Calculated properties

B1 LaSb | PBEsol (remark: doubtful) | density of states within about 0.2 eV of the Fermi level 0.171 states/eV per atom
bismuth gallium oxide (BiGaO3) (space group #167) | PBE+D3 | formation energy -1.51 eV per atom
cubic perovskite MgTiO3 | rigid-ion Morse (force field) | bulk modulus 172 GPa [measured: MgTiO3 (R-3): bulk modulus = 161 GPa (single crystal, high-pressure single-crystal X-ray diffraction)]
InAl4BN6 (space group #8), P = 3 GPa | AM05 | calculated band gap 2.29 eV
Cu3Au-type Pt3Sn, P = 8 GPa | PET-OMat-S (machine-learned potential) | volume 16.1 Å³ per atom [measured: Pt3Sn (Pm-3m) at ambient pressure: volume = 16.00 Å³/atom (diffraction)]
cubic CaZrO3 (space group #221) | RPBE | calculated band gap 3.23 eV
Fe-Co-Ni compound Fe3Co2Ni (space group #123), -2.4% (001) biaxial strain | PBEsol | net magnetic moment 2.04 μB per atom
vanadium aluminum oxide (VAl3O6) (space group #146) | MACE-MPA-0 (machine-learned potential) | volume 9.2 Å³ per atom
AgSbBr4 (space group P3m1) | PBE+D3(BJ) | formation energy -0.51 eV per atom
Ag5In (space group Pmm2) | PBEsol | formation energy -0.01 eV per atom
Co-Ag-Ga compound CoAgGa (space group #156), AFM, alternating (0001) planes | PBE | net magnetic moment 0.00 μB per atom
MgGaAlSe4 (space group I-4), at 4 GPa | AM05 | mean electron effective mass 0.23 electron masses
ordered Ge0.75Si0.25 (space group #115) | HSEsol | calculated band gap 0.71 eV
indium aluminum gallium phosphide (In2Al2GaP5) (space group #5) | GFN1-xTB (tight binding) | lowest optical phonon at the zone centre (negative if imaginary) 80.00 cm⁻¹
hafnium vanadium oxide (HfVO4) (space group #166) | CHGNet 0.3.0 (machine-learned potential) | lowest optical phonon at the zone centre (negative if imaginary) -202.7 cm⁻¹
Pt-Cu-Al compound PtCuAl2 (space group #10), +3% (001) biaxial strain | PW91 | calculated band gap 0.00 eV
antifluorite Na2Se, +2% (110) biaxial strain | PBEsol | lowest optical phonon at the zone centre (negative if imaginary) 144.4 cm⁻¹ | mean electronic relative permittivity 3.981 | long-wavelength refractive index (mean over directions) 1.995
bismuth cobalt aluminum oxide (Bi2CoAlO6) (space group #25) | RPBE (remark: not the ground state; doubtful: it includes the strain energy of another functional's geometry) | formation energy -1.34 eV per atom
MnFePt2 (space group P4/mmm) | SCAN (remark: not the ground state) | net magnetic moment 2.02 μB per atom
sodium copper vanadium oxide (NaCuV2O6) (space group #15) | PBE+U | volume 14.6 Å³ per atom
zinc blende GaSb, +2% (001) biaxial strain | PBE (remark: without LO-TO splitting) | highest zone-center phonon frequency 209 cm⁻¹ [measured: GaSb (F-43m): highest zone-centre phonon = 226 cm⁻¹ (by Raman scattering, on a bulk sample)]
half-Heusler ZrCoBi, -1.5% axial strain in the [110] direction | PBEsol | energy relative to the unstrained cell 2.259 meV/atom | uniaxial stress, positive in tension -2.476 GPa
ordered Sn0.5Ge0.5Te (space group #166), +3.6% (0001) biaxial strain | LDA | lowest optical phonon at the zone centre (negative if imaginary) -73.38 cm⁻¹
calcium ruthenium oxide (CaRuO3) (space group #140), in the unit cell of SrRuO3 | PBEsol | mean distance to the nearest neighbour 2.081 Å | mean distance from the Ca site to its 12 nearest neighbours 2.777 Å
palladium nickel manganese nitride (Pd3Ni3Mn2N2) (space group #99), -1.6% axial strain in the [001] direction | PBE | lattice constant a 4.026 Å | lattice constant c 7.784 Å | density 8.335 g/cm³ | mean distance to the nearest neighbour 2.095 Å | shortest distance from N to its first shell of neighbours 1.809 Å | longest distance from N to its first shell of neighbours 2.091 Å
barium iron niobium oxide (Ba2FeNbO6) (space group #123), P4/mmm ordering, 67% unlike pairs | PBEsol | density of states within about 0.4 eV of the Fermi level 0.215 states/eV per atom | spin polarisation near the Fermi level -47.07 % | largest spin moment on one atom 3.549 μB | energy relative to the P4/mmm order with 33% unlike pairs 0.150 meV/atom
CsVBr3 (space group P63/mmc) | PBEsol | largest spin moment on one atom 2.482 μB [measured: ordered moment = 1.87 μB (for V, at a low temperature, by neutron scattering)]
ordered Sc0.75Al0.25N (space group #166), +0.75% (10-10) biaxial strain | PBEsol | volume 10.6 Å³ per atom
cadmium nickel oxide (CdNi2O4) (space group #227), moments aligned ferromagnetically | WC | net magnetic moment 0.28 μB per atom
strontium selenide (SrSe) (space group #225), sheared by +1.2% between the [001] and [110] axes | PBEsol | hole mass (harmonic mean over directions) 0.394 m_e
Al3AsSb2 (space group P3m1), -2% biaxial strain in the (10-10) plane | PBE+D3 | hole mass (harmonic mean over directions) 0.194 m_e
Ni-Fe compound NiFe (space group #166) | PBE | net magnetic moment 1.61 μB per atom [measured: Fe0.5Ni0.5 (alloy, Fm-3m): saturation moment per atom = 1.56 μB (single crystal, 300 K, disordered, volume magnetization)]